DFT results

r²SCAN+rVV10 predicts that monoclinic MnVOF3 (space group Pc, No. 7) has a volume per atom of 11.6 Å^3/atom.
PBE predicts that monoclinic cesium indium bromide Cs3InBr6 (space group P2_1/c, No. 14) has a magnetization M of 0.00 μ_B/atom.
PBE predicts that Ni8As (space group I4/mmm) (no spin) has a theoretical density of 9.03 g/cm^3, a cohesive energy per atom of 4.61 eV/atom and a total density of states (TDOS) at E_F of 1.96 per eV per atom.
r²SCAN predicts that orthorhombic Yb-Pt compound YbPt (space group Cmcm, No. 63) has a ΔE_f of -1.20 eV/atom.
In the lab, VCl2 (P-3m1) shows a density of 3.09 g/cm³ (hexagonal) and a cohesive energy of 3.98 eV per atom (heats of formation). r²SCAN+rVV10 gives 1T-vanadous chloride a theoretical density of 3.20 g/cm^3 and a cohesive energy per atom of 4.29 eV/atom.
Experimentally, GdNi5 (P6/mmm) has a density of 9.07 g/cm³ (CaCu5 type, X-ray density from lattice constants). r²SCAN predicts that hexagonal Gd-Ni compound GdNi5 (space group P6/mmm, No. 191) has a theoretical density of 9.35 g/cm^3, a ΔE vs. competing phases of -37 meV/atom, a cohesive energy per atom of 4.82 eV/atom and a total density of states (TDOS) at E_F of 0.71 per eV per atom.
r²SCAN+rVV10 predicts that rhombohedral silver cobalt sulfide AgCoS2 (space group R3m, No. 160) has a volume per atom of 16.1 Å^3/atom.
r²SCAN predicts that trigonal lithium iron nickel silicide Li4FeNiSi6 (space group P-3m1, No. 164) (non-spin-polarized) has a volume per atom of 13.2 Å^3/atom.
r²SCAN+U+rVV10 predicts that monoclinic VO2F (vanadium dioxide fluoride) (space group Cc, No. 9) has a magnetization M of 0.00 μ_B/atom.
PBE gives NaSrP (space group P63mc) a magnetization M of 0.00 μ_B/atom.
DD-r²SCANH gives Mg(HSO4)2·2H2O (space group P-1) a bandgap difference (lowest direct − fundamental, DD-r2SCANH) of 0.00 eV.
PBE predicts that monoclinic YbNbO4 (ytterbium orthoniobate) (space group C2/c, No. 15) has a volume per atom of 12.3 Å^3/atom.
r²SCAN+rVV10 gives tetragonal TlGaTe2 (thallium gallium ditelluride) (space group I4/mcm, No. 140) a magnetization M of 0.00 μ_B/atom.
r²SCAN predicts that cubic V-Fe compound VFe3 (space group Fm-3m, No. 225) has a maximum local magnetic moment of 2.68 μ_B, a μ_0M of 1.31 T and an unsigned degree of spin polarisation at E_F of 26 %.
G0W0@r²SCAN gives rhombohedral rubidium yttrium magnesium selenide RbYMg2Se4 (space group R-3m, No. 166) a lowest direct E_g^QP (G0W0 from r2SCAN) of 4.06 eV and an energy of the minimum direct gap above E_g in r²SCAN-based G₀W₀ of 0.17 eV.
When LaBO3 (Pnma) is measured, the volume is 12.39 Å³/atom (296 K, diffraction). PBE gives LaBO3 (space group P212121) (no spin) a volume per atom of 14.0 Å^3/atom.
PBE predicts that hexagonal Th-Au-In compound ThAuIn (space group P6_3mc, No. 186) has a theoretical band gap of 0.00 eV.
r²SCAN+rVV10 predicts that monoclinic mercury indium gallium telluride Hg2InGa3Te8 (space group C2, No. 5) has a theoretical density of 6.36 g/cm^3, a ΔE vs. competing phases of 2 meV/atom and a cohesive energy per atom of 2.73 eV/atom.
HSE06 predicts that Sr2MgF6 (space group I4/mmm) has a magnetization M of 0.00 μ_B/atom.
r²SCAN predicts that hexagonal ytterbium arsenide Yb7As3 (space group P6_3mc, No. 186) has a volume per atom of 27.2 Å^3/atom.
r²SCAN predicts that orthorhombic ytterbium manganese silicide YbMnSi (space group Pnma, No. 62) has a maximum local magnetic moment of 3.73 μ_B, a μ_0M of 0.00 T, an unsigned degree of spin polarisation at E_F of 0.0 % and an energy of the lowest non-ferromagnetic order relative to the ferromagnetic state of -170 meV per magnetic atom.
r²SCAN+U predicts that hexagonal strontium cobalt oxide Sr3CoO5 (space group P6_3, No. 173) (remark: the magnetic order is undecided) has a magnetization M of 0.56 μ_B/atom.
r²SCAN+D4 predicts that orthorhombic lithium niobium oxide LiNb3O6 (space group Immm, No. 71) has a volume per atom of 11.7 Å^3/atom.
r²SCAN+U gives orthorhombic CoICl (space group Pna2_1, No. 33) a ΔE_f of -0.66 eV/atom.